Computed values

formula & symmetry & case & theory & remark & result & lab value \\
\hline
RuCo$_{2}$NiSi$_{8}$ & Pmmm & - & r2SCAN & - & N(E) within ~0.4 eV of E$_{F}$ 0.320 states/eV per atom & - \\
TiAl & Pm$\bar{3}$m & lattice fixed to that of TiCu & PBE & - & mean distance to the closest neighbouring atom 2.671 Å; mean distance between the aluminum site and the 8 closest atoms 2.671 Å & - \\
GeSi$_{3}$O$_{8}$ & Immm & biaxial ε$_{∥}$ = +1.5%, (010) plane & rigid-ion Morse (force field) & without LO-TO splitting & highest phonon wavenumber at q = 0 (without LO–TO splitting) 1010 1/cm & - \\
In$_{5}$PS$_{4}$Cl$_{2}$ & Amm2 & - & LAK & - & atomic volume 32 Å3/atom & - \\
Hf$_{2}$ZrNb$_{2}$N$_{5}$ & Immm & - & PBEsol & - & N(E) within ~0.2 eV of E$_{F}$ 0.442 states/eV per atom & - \\
In$_{3}$GaSe$_{4}$ & I$\bar{4}$2m & uniaxially strained by -1.5% along [001] & r2SCAN & - & strain-induced change in total energy 1.363 meV/atom; applied uniaxial stress (σ > 0 for tension) -1.041 GPa & - \\
CdZnSeTe & Pmm2 & biaxial ε$_{∥}$ = -1.6%, (100) plane & BLYP+D3 & - & atomic volume 29 Å3/atom & - \\
cubic Li$_{3}$Bi & - & biaxial ε$_{∥}$ = +2.4%, (001) plane & PBEsol & without LO-TO splitting & highest phonon wavenumber at q = 0 (without LO–TO splitting) 328 1/cm & - \\
Ni$_{2}$GeSi & Pmc2$_{1}$ & - & revTPSS & - & N(E) within ~0.2 eV of E$_{F}$ 0.299 states/eV per atom & - \\
Gd$_{2}$O$_{2}$Se & I4/mmm & lattice fixed to that of Gd$_{2}$O$_{2}$Te & PBEsol & - & total magnetic moment per atom 2.8 μ_B/atom & - \\
HfTiV2O8 & Cmm2 & +2% biaxial strain in the (010) plane, other dimensions held & r2SCAN & doubtful & N(E) within ~0.4 eV of E$_{F}$ 0.332 states/eV per atom & - \\
Fe2CoPt & Amm2 & - & LDA & doubtful: it includes the strain energy of another functional's geometry & E$_{f}$ 0.0 eV/atom & - \\
TiW$_{2}$NbS$_{8}$ & P3m1 & - & PBE & - & N(E) within ~0.4 eV of E$_{F}$ 0.292 states/eV per atom & - \\
Ga$_{2}$Al$_{4}$AsPSb$_{4}$ & P3m1 & biaxial ε$_{∥}$ = -2.4%, (0001) plane & PBE & doubtful: the gap is so narrow that the bands may be crossed or inverted & calculated lowest direct bandgap 0.130 eV & - \\
TaNb2C3 & Immm & -1% biaxial strain in the (001) plane & r2SCAN & - & N(E) within ~0.2 eV of E$_{F}$ 0.315 states/eV per atom; strain-induced change in total energy 4.727 meV/atom; half-trace of the in-plane stress tensor (compression negative) -6.942 GPa & - \\
BaCoF4 & Cmc21 & -0.5% biaxial strain in the (001) plane & r2SCAN & - & maximum distance from Ba to its first-shell neighbors 2.826 Å; ε$_{zz}$ (z normal to the (001) plane) 0.616 % & - \\
tetragonal Pb₂CuTeO₆ & I4/m & (001) in-plane biaxial strain of +1% & r2SCAN & - & calculated E$_{gap}$ 0.9 eV & - \\
ZrSiC2 & R3m & - & vdW-DF-cx & - & atomic volume 13 Å3/atom & - \\
B27 TiSi & - & ε = -3.6% along [010], all other strain components zero & SevenNet-0 (machine-learned potential) & - & strain-induced change in total energy 13.12 meV/atom; applied uniaxial stress (σ > 0 for tension) -8.321 GPa & - \\
ReMoSe$_{4}$ & P$\bar{6}$m2 & - & PBE+D3(BJ) & - & atomic volume 19 Å3/atom & - \\
orthorhombic ZnSiN2 & Pna21 & +2.4% biaxial strain in the (010) plane & PBEsol & - & atomic volume 11 Å3/atom & - \\
BaSrRu$_{2}$O$_{6}$ & P4/mmm & biaxial ε$_{∥}$ = -4.5%, (001) plane & WC & doubtful & total magnetic moment per atom 0.1 μ_B/atom & - \\
Mg$_{4}$PdZn & C2/m & - & revTPSS & - & N(E) within ~0.2 eV of E$_{F}$ 0.279 states/eV per atom & - \\
LiC$_{6}$ & P6/mmm & biaxial ε$_{∥}$ = +3%, (0001) plane & PBE & - & frequency of the lowest Γ-point optical mode (negative values denote imaginary frequencies) 192.8 1/cm & - \\
rutile SnO2 & P42/mnm & +1.5% uniaxial strain along [100] & HSE06 & - & calculated E$_{gap}$ 2.8 eV & unstrained SnO2 (P42/mnm): band gap = 3.6 eV (300 K, optical) \\
L10 AuPd & P4/mmm & - & MS2 & - & calculated E$_{gap}$ 0.0 eV & - \\
PtPd2NiSi4 & Pm & +2% uniaxial strain along [010] & PBEsol & - & atomic volume 14 Å3/atom & - \\
GaS & - & free-standing 2D crystal, lattice fixed to that of GaSe & HSE06 & - & electron affinity χ 4.4 eV & - \\
Na2NiO2 & Immm & +1% uniaxial strain along [100] & r2SCAN & without LO-TO splitting & highest phonon wavenumber at q = 0 (without LO–TO splitting) 611 1/cm & - \\
CoCuAl$_{2}$ & P4/mmm & - & PBEsol & - & total magnetic moment per atom 0.1 μ_B/atom & - \\
AlB$_{4}$Sb$_{5}$ & R3m & - & PET-MAD-S 1.6 (machine-learned potential) & - & C44 51.25 GPa & - \\
sulvanite Cu3NbS4 & P-43m & - & PBE & - & E$_{f}$ -0.6 eV/atom & - \\